According to r²SCAN, ordered Al₂Sb₀.₅P₀.₅Bi (space group I4̄) has an average electron effective mass of 0.13 m0.
At the HSE06 level, Y₂CoGe₃ (space group Cm) shows an electronic density of states near the Fermi level (within about 0.2 eV) of 0.387 states/eV per atom.
According to WC, In₂SnSb (space group R3m) has a computed E_gap of 0.00 eV.
According to optB88-vdW, sphalerite ZnSe (at 0.5 GPa) has a volume per atom of 23.6 A^3/atom. When ZnSe (F-43m) at ambient pressure is measured, the volume is 22.76 Å³/atom (diffraction).
According to GW (G0W0@HSE06), SiC (space group P3m1) (+1.5% (112̄0) biaxial strain) has a computed E_gap of 2.87 eV. Measurements on unstrained SiC (α (mainly 6H), P63mc) find a band gap of 2.86 eV (298 K).
According to HSE06, InAsO₄ (space group I4₁/a) has a ρ of 6.453 g/cm3, an avg. NN distance rNN of 1.778 Å, a cell parameter a of 4.816 Å, a unit-cell parameter c of 11.26 Å and an average distance from the In site to its 8 nearest neighbors of 2.297 Å.
According to r²SCAN, Cr₂Ta₂C₃ (space group C2/m) (+3% (010) biaxial strain) (remark: without LO-TO splitting) has a highest optical phonon frequency at Γ of 693 cm^-1.
According to PBEsol+DMFT, V₇Pt (space group Im3̄m) has a computed E_gap of 0.00 eV.
At the HSE06 level, Cs₂AgRhCl₆ (space group P3̄m1) shows a computed E_gap of 2.92 eV.
According to PBEsol, FeCr₂S₄ (space group C2/m) (at 3 GPa) has a min. optical phonon freq. at Γ (imag. as negative) of 143.8 cm^-1.
According to PET-OMat-S+D3(BJ) (machine-learned potential), ordered Cs₀.₅RbK₀.₅S (space group P4̄m2) has a volume per atom of 38.5 A^3/atom.
According to HSE06, Nb₅Ni (space group Cmmm) (-1% (001) biaxial strain) has an electronic density of states near the Fermi level (within about 0.2 eV) of 0.707 states/eV per atom, a strain energy of 3.102 meV per atom and a half-trace of the in-plane stress tensor (compression negative) of -2.879 GPa.
At the DD-r²SCANH level, KTlI₂ (space group R3m) shows a computed E_gap of 4.67 eV.
According to PET-OMat-S (machine-learned potential), Zr₂Si₃C₅ (space group Imm2) has a min. optical phonon freq. at Γ (imag. as negative) of 122.6 cm^-1.
At the PBEsol level, Ga₂Te₂Se (space group I4₁md) shows a volume per atom of 34.0 A^3/atom.
According to LDA, Na₂CaHfTe₄ (space group P2/m) has a volume per atom of 28.3 A^3/atom.
According to r²SCAN+D3(BJ), ZrOHI (space group R-3m) (on the lattice of ThOHI) has a computed minimum direct band gap of 2.804 eV.
According to PBEsol, CaSiF6 (space group R-3) (remark: without LO-TO splitting) has a highest optical phonon frequency at Γ of 695 cm^-1.
According to GLLB-SC, Ba₃As₂ (space group P3̄m1) has a computed E_gap of 0.98 eV.
According to HISS, CaCdAl8O14 (space group C2) has a computed minimum direct band gap of 6.197 eV.
At the vdW-DF2 level, ZrTa₂PdZn₂ (space group I4mm) shows a volume per atom of 18.4 A^3/atom.
At the HSE06+BSE level, ordered BeBr₁.₅I₀.₂₅Cl₀.₂₅ (space group P1) shows an Eb (lowest direct exciton) of 1.459 eV and a refractive index n at 589 nm with electron-hole interaction of 1.909.
At the HSEsol level, Cs2Rb2NaAg3S4 (space group Fmm2) shows a computed E_gap of 1.96 eV.
At the HSE06 level, ordered PbSe₀.₂Te₀.₈ (space group C2/m) (+1% (010) biaxial strain) shows a longest Se–X distance (X = first-shell neighbor) of 3.168 Å and a strain along the (010) plane normal of -0.649 %.
According to PBEsol, Ga₃PSb₂ (space group P3m1) ([0001], [112̄0] shear strain component = +1.5%) (remark: without LO-TO splitting) has a highest optical phonon frequency at Γ of 339 cm^-1.
According to HSE06, CaMg₂PAs (space group P3m1) has a θD from the mean sound velocity of 445.6 K.
According to r²SCAN+D3(BJ), ScVO₄ (space group P2/c) (at 3 GPa) has a computed minimum direct band gap of 2.387 eV. As measured, ScVO4 (I41/amd) at ambient pressure has an optical gap of 3.49 eV (77 K, lowest band of the luminescence excitation spectrum).
At the LDA level, Sc₂Te (space group I4/mmm) (+1.5% (001) biaxial strain) shows an electronic density of states near the Fermi level (within about 0.2 eV) of 0.959 states/eV per atom, a strain energy of 4.413 meV per atom and a half-trace of the in-plane stress tensor (compression negative) of 2.000 GPa.
At the r²SCAN+D3(BJ) level, Ag2TeI6 (space group P-31m) shows a computed E_gap of 1.26 eV.
At the PET-MAD-S 1.6 (machine-learned potential) level, SrInAlTeSe₃ (space group Aem2) shows a G_Hill of 16.10 GPa, an E_VRH of 40.71 GPa, a Γ-point frequency of the computational cell's topmost phonon branch of 375.2 cm^-1, a ΔH_mix relative to SrInAlTe₄ (P4/nbm) and SrInAlSe₄ (P4/nbm) of 15.23 meV per atom, a ν (Hill average) of 0.264 and an aggregate compressional wave velocity VP of 3.304 km/s.
According to PBEsol, Ti6Ga2O (space group P-3m1) has a volume per atom of 14.3 A^3/atom.
At the mTASK level, Mn2OSe (space group I-42d) (on the lattice of Cd2OSe) shows a maximum site-projected spin moment of 4.675 Bohr magnetons.